Simulation summary

Within PBEsol, a free-standing 2D crystal of CdSn₅O₆ is found to have a computed lowest direct band-gap energy E_dir of 1.586 eV.
ordered Cd₀.₂₅Zn₀.₇₅O [P3m1, No. 156] was studied in PBEsol (remark: doubtful: it includes the strain energy of another functional's geometry), where its formation enthalpy equals -1.30 eV per atom.
Within TASK, W4Se7Te [Cm] (-2.4% biaxial strain in the (100) plane) is found to have a computed energy gap of 1.20 eV.
A free-standing 2D crystal of Fe₂SbPSe₆ (under an in-plane biaxial strain of +6%) was studied in LDA, where its computed energy gap equals 0.00 eV.
ordered Hf₀.₅Zr₀.₅GeO₄ [C2/m, No. 12] was studied in PBEsol, where its bulk modulus K equals 147 GPa.
Within SevenNet-0 (machine-learned potential), Sn₂GeSeTe₂ [P3m1, No. 156] is found to have a formation enthalpy of -0.28 eV per atom.
C₅Si₃ [P3m1, No. 156] (P = 2 GPa) was studied in PBE, where its volume per atom equals 9.1 Å³ per atom.
BaSrZrSnO6 [F-43m] (-1% biaxial strain in the (001) plane) was studied in LDA, where its theoretical density equals 6.597 g cm⁻³, its ⟨dNN⟩ equals 2.187 Å, its shortest bond length from Sn to its first coordination sphere equals 2.009 Å, its d_max from Sn to its first coordination shell equals 2.044 Å and its strain perpendicular to the (001) plane equals 0.593 %.
Within PBE+SOC, a sheet of Ga2SeS (+1% biaxial strain in its plane) is found to have a VBM depth below vacuum of 5.94 eV.
Hf₃W₃C₅ [Cm, No. 8] was studied in MACE-MPA-0 (machine-learned potential), where its volume per atom equals 12.2 Å³ per atom.
GeSSe [Cc, No. 9] (uniaxial strain ∥ [001]: -3%) was studied in HSE06, where its computed lowest direct band-gap energy E_dir equals 2.895 eV.
ordered PbSe₀.₄Te₀.₆ [C2/m, No. 12] ((001) plane strained biaxially by +1%, remaining dimensions unchanged) was studied in PBEsol, where its directionally averaged hole effective mass (harmonic mean) equals 0.112 m0, its elastic strain energy equals 2.245 meV/atom and its avg. in-plane stress (+ = tension) equals 1.141 GPa.
ZnSn₃O₄ [P4mm, No. 99] was studied in LDA, where its directionally averaged hole effective mass (harmonic mean) equals 0.971 m0.
Cd2AsI [R-3m] was studied in PBE, where its volume per atom equals 27.8 Å³ per atom.
Within LDA, ordered GeS₀.₅Se₀.₅ [P2₁/m, No. 11] is found to have a conduction-band effective mass of 0.18 m0.
ordered Ge₀.₅Sn₀.₅O₂ [P6̄m2, No. 187] was studied in PW91, where its computed energy gap equals 1.04 eV.
Tb3Co2Ge3 [Cmcm] was studied in PBE, where its formation enthalpy equals -0.71 eV per atom.
Within PBEsol, 2H-InAs (biaxial ε∥ = -3%, (0001) plane) is found to have an elastic strain energy of 19.59 meV/atom and an avg. in-plane stress (+ = tension) of -3.842 GPa.
CuHg₃ [P6₃/mmc, No. 194] was studied in LDA, where its density of states within about 0.2 eV of the Fermi energy equals 0.300 states/eV per atom.
MnFe₂Co₄Ni₅ [Pmmm, No. 47] (uniaxial strain ∥ [001]: +3.6%) was studied in r2SCAN+rVV10, where its magnetic moment equals 1.62 Bohr magnetons per atom.
Within PBEsol, MoGeSi [I4mm, No. 107] (uniaxial strain ∥ [001]: +0.75%) is found to have a computed energy gap of 0.00 eV.
Within WC, vacancy-ordered double perovskite Cs₂PtCl₆ (+1% [111] uniaxial strain, lateral dimensions fixed) is found to have a conduction-band effective mass of 0.90 m0.
Fe₆CoNi₅ [P4/mmm, No. 123] was studied in MACE-MPA-0 (machine-learned potential), where its bulk modulus K equals 168 GPa.
21R-SiC was studied in PET-MAD-S 1.6 (machine-learned potential), where its volume per atom equals 10.4 Å³ per atom. Experiment gives SiC (P3m1) a volume of 10.35 Å³/atom (diffraction).